Calculations on CaLaNi2In4 [Amm2] with r²SCAN yield a magnitude of e²qQ/h at the La site of 40.3 MHz and a highest NQR transition frequency for La of 8.61 MHz.
With r²SCAN+U, we obtain for K3NiBrF6 [P4/mbm] a mean net atomic charge of K from Bader analysis of 0.89 e, a mean net atomic charge of Ni from Bader analysis of 1.87 e, a mean net atomic charge of Br from Bader analysis of -0.77 e and a mean net atomic charge of F from Bader analysis of -0.63 e.
Calculations on C17H23Cl2N3O2Zn [P1] with HSE06 yield a calculated minimum direct band gap of 3.99 eV and a calculated electronic band gap Eg with SOC included of 3.82 eV.
With r²SCAN+U, we obtain for NiNpSn2O8 [Cmmm] a conduction-band effective mass along b of 2.0 mₑ and an electron effective mass along a of 3.6 mₑ.
Calculations on Sr2In [P-62m] with r²SCAN yield a mean atomic volume of 40.7 A^3/atom.
With r²SCAN+U+rVV10, we obtain for Al2TiI2Br6 [C2/m] an E_hull of 11 meV/atom, a mass density of 3.72 g/cm^3 and a formation energy E_f calculated with spin–orbit coupling (SOC) of -1.167 eV per atom.
Calculations on calcium chromite [Fd-3m] with HSE06 yield a largest unsigned sphere-projected magnetic moment among chromium sites of 2.52 Bohr magnetons. In the lab, CaCr2O4 (Pnma) shows an ordered moment of 2.88 μB (for Cr, 1.5 K, neutron powder diffraction).
With r²SCAN, we obtain for Zr4GaC3 [P63/mmc] a Fermi-level density of states of 0.18 per eV per atom.
Calculations on C6H4Cl2MnN2 [P21/c] with r²SCAN+rVV10 yield an elastic stiffness C46 of -2.5 GPa.
Calculations on C6H6S6 [P21/c] with r²SCAN with spin–orbit coupling yield a valence-band spin splitting of 0.00 meV, a spin-splitting parameter α of the valence band of 0.00 eV Å, a CB spin splitting of 0.00 meV and a conduction-band spin-splitting coefficient α of 0.00 eV Å.
With r²SCAN, we obtain for Mg5Ag12Al2 [C2/m] a plasma frequency ωp of 5.24 eV, a Fermi velocity vF (rms) of 8.30 ×10⁵ m/s, a bulk resistivity × electron mean free path of 15.7 ×10⁻¹⁶ Ω m², a lowest Drude plasma frequency of 4.83 eV, a ħω_p (max) of 5.74 eV and a ρλ along the most favorable axis of 13.4 ×10⁻¹⁶ Ω m².
With r²SCAN+U+rVV10, we obtain for TiRuCl6 [P31m] a CBM effective mass of 3.50 mₑ.
With r²SCAN, we obtain for YAg5 [F-43m] an imaginary part of the interband dielectric function at 3 eV of 7.0 and an imaginary part of the interband dielectric function at 5 eV of 4.0.
With r²SCAN, we obtain for ScPd2Cu3 [C2/c] a shortest Cu–Cu distance of 2.40 Å, a NN Pd–Cu separation of 2.63 Å and a NN Sc–Pd separation of 2.66 Å.
Calculations on beta-diniobium nitride with r²SCAN yield an imaginary part of the interband dielectric function at 0.5 eV of 24, an imaginary part of the interband dielectric function at 0.75 eV of 21, an imaginary part of the interband dielectric function at 1 eV of 25, an imaginary part of the interband dielectric function at 1.25 eV of 35, an imaginary part of the interband dielectric function at 1.5 eV of 37 and an imaginary part of the interband dielectric function at 2 eV of 26.
With HSE06, we obtain for CaCe2Br6 [C2/m] a calculated band gap of 0.82 eV.
With r²SCAN, we obtain for Rh2TaIn [I4/mmm] a mean net atomic charge of Rh from Bader analysis of -0.90 e, a mean net atomic charge of Ta from Bader analysis of 1.39 e and a mean net atomic charge of In from Bader analysis of 0.42 e.
Calculations on Rb3IrO4 [I4/mmm] with r²SCAN yield a net magnetic moment μ of 0.00 μB per atom.
With r²SCAN+rVV10, we obtain for wurtzite mercury selenide a NN Hg–Se separation of 2.66 Å.
Calculations on La6Zn5In [Cmmm] with r²SCAN yield an elastic stiffness C11 of 86.4 GPa, an elastic stiffness C12 of 20.2 GPa, an elastic stiffness C13 of 38.3 GPa, an elastic stiffness C22 of 85.8 GPa, an elastic stiffness C23 of 38.5 GPa and an elastic stiffness C33 of 64.4 GPa.
With r²SCAN, we obtain for Ba2Pd2Cu15 [R-3m] a mean atomic volume of 15.0 A^3/atom.
With r²SCAN shifted to the HSE06 gap, we obtain for Ba5Eu8Zn4O21 [I4/m] a direct absorption edge (α = 1 μm⁻¹) of 3.08 eV, a calculated absorption edge offset above Eg of 0.02 eV, a direct absorption edge (α = 10 μm⁻¹) of 3.19 eV, an α at 589 nm (direct transitions only) of 0.00 per μm and a photovoltaic efficiency limit of a 0.5 μm film from direct optical transitions of 3.7 %.
Calculations on Ba2Bi4Sb [I4/mmm] with r²SCAN+rVV10 yield a calculated band gap of 0.00 eV.
Calculations on Ba7AgSb2O2 [I4/mmm] with r²SCAN+rVV10 yield a max. atomic-sphere spin moment ms of 0.32 Bohr magnetons.
Calculations on C13H13NO3S [P21] with r²SCAN+rVV10 yield a Bader volume averaged over C sites of 10.9 Å³, a Bader volume averaged over H sites of 6.3 Å³, a Bader volume averaged over O sites of 16.5 Å³, a Bader volume averaged over N sites of 13.7 Å³ and a Bader volume averaged over S sites of 5.5 Å³.
With HSE06, we obtain for C5H13N3O5 [P21] a calculated band gap of 5.54 eV.
Calculations on calcium diantimonide [Cmcm] with r²SCAN+rVV10 yield a worst-axis ρ0λ of 103 ×10⁻¹⁶ Ω m².
With r²SCAN, we obtain for Y3Ru2Ge3 [Cmcm] a principal EFG component Vzz at the Ru site of -5.65 ×10²¹ V/m², an EFG asymmetry parameter η at the Ru site of 0.59, a magnitude of e²qQ/h at the Ru site of 62.8 MHz and a highest NQR transition frequency for Ru of 17.8 MHz.
Calculations on KBiGeS4 [P21/c] with r²SCAN+rVV10 yield a mean atomic volume of 25.8 A^3/atom. Experiment gives KBiGeS4 (P21/c) a volume of 26.33 Å³/atom (93 K, diffraction).
With r²SCAN, we obtain for VRhPt [C2/m] a 3d-projected local density of states at the Fermi level per eV per vanadium atom of 0.77, a 4d-projected local density of states at the Fermi level per eV per rhodium atom of 0.56 and a 5d-projected local density of states at the Fermi level per eV per platinum atom of 0.20.
With r²SCAN, we obtain for Cs2AgGaF6 [Fm-3m] a m*_DOS (electrons) of 0.47 mₑ, an effective conduction band density of states (300 K) of 8.2e+18 cm^-3, a spacing of the two lowest CBs of 3.67 eV, an effective mass of a hole (m*h) of 3.0 mₑ, a hole DOS mass mdh of 13 mₑ and a 300 K effective density of valence-band states NV of 1.2e+21 cm^-3.
With r²SCAN+rVV10, we obtain for LaBi2 [Cmmm] a Bader volume averaged over La sites of 24.5 Å³ and a Bader volume averaged over Bi sites of 35.5 Å³.